ErAu (Cmcm) by DFT-r2SCAN => atomic volume 23 Å3/atom; vs experiment: volume = 22.59 Å³/atom (diffraction)
C18H16 (C2/c, #15) by r2SCAN+rVV10 => formation enthalpy 0.0 eV/atom
KCdPuBr6 (P-31c, #163) by r2SCAN+U => EFG V_zz (K) -0.27 ×10²¹ V/m², potassium electric field gradient (EFG) asymmetry parameter 0.35, magnitude of C_Q(K) 0.387 MHz, highest NQR transition frequency for K 0.197 MHz, EFG V_zz (Cd) -0.32 ×10²¹ V/m², cadmium electric field gradient (EFG) asymmetry parameter 0.85
Mn6Ge2N (P-4m2, #115) by DFT-r2SCAN => atomic volume 14 Å3/atom
Ba(BF4)(PF6) (P-62m, #189) by DFT-r2SCAN => 2p orbital population per F atom (occupied states) 5.6, occupied F 2p band center relative to the valence band maximum -2.07 eV
KAmO3 (Pm-3m, #221) by DFT-r2SCAN => EFG V_zz (K) 0.00 ×10²¹ V/m², EFG V_zz (Am) 0.00 ×10²¹ V/m², EFG V_zz (O) 7.54 ×10²¹ V/m², oxygen electric field gradient (EFG) asymmetry parameter 0.00, magnitude of C_Q(O) 4.67 MHz, highest NQR transition frequency for O 1.40 MHz
RbTl2Rh3F12 (R-3m, #166) by r2SCAN + spin-orbit coupling => VB spin splitting 0.00 meV, k-linear spin-splitting coefficient of the valence band 0.00 eV Å, spin splitting Δ_CB 0.00 meV, spin-splitting coefficient α for conduction electrons 0.00 eV Å
Cu12Zn3Si (P4/mmm, #123) by DFT-r2SCAN => CIE L* 87, a* value 4, yellowness (b*) 17, chroma in the CIE L*a*b* colour space 17
La3Sc2S7 (Cm, #8) by DFT-r2SCAN => plasma frequency 1.95 eV, Fermi velocity v_F (rms) 5.05 ×10⁵ m/s, resistivity–mean free path product (ρλ) 66.3 ×10⁻¹⁶ Ω m², lowest free-carrier plasma energy 0.70 eV, maximum Drude plasma frequency 2.95 eV, ρλ along the most favorable axis 30.3 ×10⁻¹⁶ Ω m²
Fr4TlBr5 (I4, #79) by r2SCAN+rVV10 => energy above hull (E_hull) 60 meV atom⁻¹, density ρ 5.29 g/cc, formation energy per atom including spin-orbit coupling -1.708 eV/atom
Sc3FeRh4 (P4/mmm) by DFT-r2SCAN => elastic constant C11 249 GPa, elastic constant C12 118 GPa, elastic constant C13 109 GPa, elastic constant C33 259 GPa, elastic constant C44 66.2 GPa, elastic constant C66 68.0 GPa
Zr4Al3 (P6/mmm) by DFT-r2SCAN => bulk modulus 112 GPa
Rh2IrPt (Pmmm, #47) by DFT-r2SCAN => Fermi-level DOS including spin-orbit effects 1.13 per eV per atom, spin-orbit-corrected cohesive energy E_coh 5.55 eV/atom
PdCuAuIn (F-43m, #216), 197Au Mössbauer parameters by DFT-r2SCAN => quadrupole splitting ΔE_Q of Au 0.00 mm/s
PdCu2Zn (P4/mmm, #123) by DFT-r2SCAN => 4d orbital population per Pd atom (occupied states) 9.5, occupied Pd 4d band center relative to the Fermi level -3.47 eV, 3d orbital population per Cu atom (occupied states) 9.8, occupied Cu 3d band center relative to the Fermi level -2.93 eV, 3d orbital population per Zn atom (occupied states) 10, occupied Zn 3d band center relative to the Fermi level -7.57 eV
KNaLi2(SO4)2 (P2_12_12_1, #19) by DFT-r2SCAN => energy separation between the two highest valence bands 0.00 eV
Fr2KGdCl6 (Fm-3m) by r2SCAN+rVV10 => distance between the nearest gadolinium and chlorine atoms 2.65 Å, distance between the nearest potassium and chlorine atoms 2.94 Å, distance between the nearest francium and chlorine atoms 3.95 Å
ScTiZn6 (P-6m2, #187) by DFT-r2SCAN => hyperbolic spectral bandwidth Δ(ħω) 0.00 eV, mean interband ε″ (800–2500 nm) 45
Zr2SeS2 (C2/m, #12) by DFT-r2SCAN => spectral reflectance R(λ) at 450 nm 22 %, spectral reflectance R(λ) at 550 nm 23 %, spectral reflectance R(λ) at 633 nm 40 %, spectral reflectance R(λ) at 650 nm 43 %
TlHgAsS3 (Cmce) by r2SCAN+rVV10 => electron effective mass m_e* along the c direction 0.24 m₀, effective electron mass in the a direction 0.90 m₀, m_e*[010] 1.1 m₀
C13H22O (P-1, #2) by DFT-HSE06 => calculated E_g^dir 6.16 eV, calculated band gap with SOC 6.16 eV
Na2LiP (P6_3/mmc, #194) by DFT-HSE06 => calculated band gap E_g 1.5 eV
Y3CuGeSe7 (P6_3, #173) by DFT-r2SCAN => conduction-band effective mass 0.52 m₀
Ba4ZrN4 (P-1, #2) by DFT-r2SCAN => average Bader volume of Ba 27.0 Å3, average Bader volume of Zr 14.0 Å3, average Bader volume of N 20.3 Å3
YPSe (P2_1/m, #11) by DFT-r2SCAN => elastic constant C11 148 GPa, elastic constant C12 47.0 GPa, elastic constant C13 54.5 GPa, elastic constant C22 167 GPa, elastic constant C23 47.2 GPa, elastic constant C33 123 GPa
TbIrSi3 (I4mm, #107), 193Ir Mössbauer parameters by DFT-r2SCAN => Ir isomer shift relative to Ir metal 0.80 mm/s
Mg3In4 (I4/mmm, #139) by DFT-r2SCAN => imaginary part of the dielectric constant due to interband transitions at 0.5 eV 119, imaginary part of the dielectric constant due to interband transitions at 0.75 eV 80, imaginary part of the dielectric constant due to interband transitions at 1 eV 49, imaginary part of the dielectric constant due to interband transitions at 1.25 eV 58, imaginary part of the dielectric constant due to interband transitions at 1.5 eV 44, imaginary part of the dielectric constant due to interband transitions at 2 eV 17
SrNiSn3 (Cmmm, #65) by DFT-r2SCAN => imaginary part of the dielectric constant due to interband transitions at 0.5 eV 40, imaginary part of the dielectric constant due to interband transitions at 0.75 eV 25, imaginary part of the dielectric constant due to interband transitions at 1 eV 21, imaginary part of the dielectric constant due to interband transitions at 1.25 eV 18, imaginary part of the dielectric constant due to interband transitions at 1.5 eV 16, imaginary part of the dielectric constant due to interband transitions at 2 eV 19
Rb3Ru2Cl9 (P6_3/mmc, #194) by r2SCAN+rVV10 => distance between the nearest ruthenium and chlorine atoms 2.34 Å, distance between the nearest rubidium and chlorine atoms 3.37 Å
CoRuTe4 (P21/c) by DFT-r2SCAN (remark: metallic, and in good metals electrons carry most of the heat) => ratio of bulk to shear moduli (K/G) 1.37, longitudinal sound velocity v_L 4.42 km s⁻¹, shear-wave speed c_s 2.68 km s⁻¹, Debye-averaged speed of sound 2.97 km s⁻¹, T_Debye 315 K, κ_ph,min 0.69 W/mK
TiNiSb (F-43m, #216) by DFT-r2SCAN => slope of ln(magnetic moment) vs. ln(volume) 4.83, B 131 GPa
Eu2TaN3 (Cmc21) by DFT-r2SCAN => distance between the nearest tantalum and nitrogen atoms 1.94 Å, distance between the nearest europium and nitrogen atoms 2.47 Å